DFT results

1. tetragonal TaRhCo2 [#123]: PBEsol (remark: without LO-TO splitting) highest zone-center phonon frequency 258 cm-1
2. trigonal CdHgCa2S4 [#156]: MACE-MPA-0 (machine-learned potential) (remark: without LO-TO splitting) highest zone-center phonon frequency 298 cm-1
3. trigonal Y2InGaO6 [#164]: MACE-MPA-0 (machine-learned potential) (remark: without LO-TO splitting) highest zone-center phonon frequency 619 cm-1
4. tetragonal Li2Cu2SnS4 [#121]: PET-OMat-S (machine-learned potential) (remark: without LO-TO splitting) highest zone-center phonon frequency 413 cm-1
5. tetragonal Pd5ZnSe [#123]: MACE-MPA-0 (machine-learned potential) (remark: without LO-TO splitting) highest zone-center phonon frequency 182 cm-1
6. antiperovskite Ca3SnO: LDA (remark: without LO-TO splitting) highest zone-center phonon frequency 326 cm-1
7. trigonal HgCdSe2 [#156], on the lattice of HgZnSe2: PBE+D3 (remark: without LO-TO splitting) highest zone-center phonon frequency 230 cm-1
8. Bi2Te2Se, sheet, +2.4% biaxial strain in its plane: PBE (remark: without LO-TO splitting) highest zone-center phonon frequency 144 cm-1
9. hcp Co [P63/mmc]: EAM (force field) (remark: without LO-TO splitting) highest zone-center phonon frequency 321 cm-1
10. monoclinic Cs2Ge2Cl3Br3 [#8]: LDA (remark: without LO-TO splitting) highest zone-center phonon frequency 221 cm-1
11. CuAu-ordered InGaSb2, -0.8% uniaxial strain along [100]: PET-OMat-S (machine-learned potential) (remark: without LO-TO splitting) highest zone-center phonon frequency 193 cm-1
12. Ca3GeO [Pm-3m], on the lattice of Ca3PbO: PBEsol (remark: without LO-TO splitting) highest zone-center phonon frequency 286 cm-1
13. trigonal Ag3IBr2 [#164]: PBE+D4 (remark: without LO-TO splitting) highest zone-center phonon frequency 128 cm-1
14. tetragonal SiGe [#119], +2% uniaxial strain along [110]: PBEsol (remark: without LO-TO splitting) highest zone-center phonon frequency 467 cm-1; vs measured: Si0.5Ge0.5 (diamond-type random alloy, Fd-3m): highest zone-centre phonon 490 cm⁻¹ (film, 300 K, Raman scattering)
15. tetragonal perovskite PbTiO3: PBE (remark: without LO-TO splitting) highest zone-center phonon frequency 750 cm-1; vs measured: highest zone-centre phonon 626.8 cm⁻¹ (tetragonal perovskite, ceramic, 300 K, unpolarised Raman)
16. rhombohedral Y2Sc2GaN5 [#160]: MACE-MPA-0 (machine-learned potential) (remark: without LO-TO splitting) highest zone-center phonon frequency 593 cm-1
17. hexagonal MoSSe [#187]: PBE+D3(BJ) (remark: without LO-TO splitting) highest zone-center phonon frequency 455 cm-1; vs measured: MoSSe (Janus 2H-type monolayer, P3m1): highest zone-centre phonon 444 cm⁻¹ (monolayer, 10 K, Raman)
18. hexagonal delafossite ScCuO2: r²SCAN (remark: without LO-TO splitting) highest zone-center phonon frequency 746 cm-1
19. zincblende AlN: PBE (remark: without LO-TO splitting) highest zone-center phonon frequency 638 cm-1; vs measured: AlN (F-43m): highest zone-centre phonon 646 cm⁻¹ (film, infrared spectroscopic ellipsometry)
20. ZrTiN2 [P4/mmm], -1.5% uniaxial strain along [001]: PET-MAD-S 1.6 (machine-learned potential) (remark: without LO-TO splitting) highest zone-center phonon frequency 574 cm-1
21. hexagonal ZnTe [#186]: PBEsol (remark: without LO-TO splitting) highest zone-center phonon frequency 184 cm-1; vs measured: ZnTe (zinc blende, F-43m): highest zone-centre phonon 177 cm⁻¹ (single crystal, 300 K, off-resonance Raman)
22. cubic CdZnGa4O8 [#216]: GFN1-xTB (tight binding) (remark: without LO-TO splitting) highest zone-center phonon frequency 530 cm-1
23. WMoS4, 2D sheet, +1.6% uniaxial strain along a shortest lattice vector: PBEsol (remark: without LO-TO splitting) highest zone-center phonon frequency 457 cm-1
24. Mg2Bi [P-6m2]: LDA (remark: without LO-TO splitting) highest zone-center phonon frequency 225 cm-1
25. cubic Li6NBr3 [#225]: PBEsol (remark: without LO-TO splitting) highest zone-center phonon frequency 644 cm-1
26. tetragonal Lu3Si2F [#115]: PET-MAD-S 1.6 (machine-learned potential) (remark: doubtful: it relaxed to a cell whose proportions differ from the given one's by over 8%; without LO-TO splitting) highest zone-center phonon frequency 360 cm-1
27. trigonal K2PdC2 [#164]: PBE (remark: without LO-TO splitting) highest zone-center phonon frequency 1836 cm-1; vs measured: highest zone-centre phonon 1850 cm⁻¹ (powder, Raman)
28. Fe4Co3Pd [P4/mmm]: PET-OMat-S (machine-learned potential) (remark: without LO-TO splitting) highest zone-center phonon frequency 277 cm-1
29. Ti2ZrMoGe4 [C2/m]: MACE-MPA-0 (machine-learned potential) (remark: without LO-TO splitting) highest zone-center phonon frequency 260 cm-1
30. hexagonal Hf2N2S [#194], -1.5% biaxial strain in the (0001) plane: PBEsol (remark: without LO-TO splitting) highest zone-center phonon frequency 655 cm-1
31. monoclinic La3Sc2N5 [#12]: MACE-MPA-0+D3(BJ) (machine-learned potential) (remark: without LO-TO splitting) highest zone-center phonon frequency 493 cm-1
32. cubic SrSn2 [#212]: PET-MAD-S 1.6 (machine-learned potential) (remark: without LO-TO splitting) highest zone-center phonon frequency 180 cm-1